| Compound | Space group | Case | Functional | Result | experiment |
|---|---|---|---|---|---|
| Mg2TiSiO6 | R3 | - | rigid-ion Morse (force field) | frequency of the lowest Γ-point optical mode (negative values denote imaginary frequencies) 200.6 cm-1 | - |
| AgCrP2Se6 | - | sheet, +3.6% uniaxial strain in its plane, at right angles to a shortest lattice vector, other dimensions held | DFT (PBEsol) | valence band maximum below the vacuum level 5.43 eV | - |
| Au3In2 | P-3m1 | - | DFT (PBE) | lattice parameter a 4.694 angstrom; c 5.760 angstrom; volumetric mass density 12.40 g cm⁻³; mean nearest-neighbor separation 2.833 angstrom | a = 4.537, c = 5.659 Å (X-ray diffraction) |
| Ba3Cd2As4 | C2/m, monoclinic | +0.5% biaxial strain in the (100) plane | CHGNet 0.3.0+D3(BJ) (machine-learned potential) | volume 29.3 Å3/atom | unstrained Ba3Cd2As4 (C2/m): volume = 29.56 Å³/atom (296 K, diffraction) |
| ordered In0.25Ga0.75Se0.5S0.5 | P3m1, trigonal | - | PBE+D3(BJ) | C13 10.52 GPa; C33 37.99 GPa; C44 9.36 GPa | - |
| ordered Hf0.5Ti0.5O2 | Pmmm, orthorhombic | -2% biaxial strain in the (001) plane | r2SCAN meta-GGA | volume 11.1 Å3/atom | - |
| AlBNP | P3m1, trigonal | - | rev-vdW-DF2 | volume 13.1 Å3/atom | - |
| Pd5NiGe3 | Amm2, orthorhombic | +2.4% uniaxial strain along [010] | DFT (PBE) | DOS near E_F (about ±0.2 eV) 0.237 states/eV per atom | - |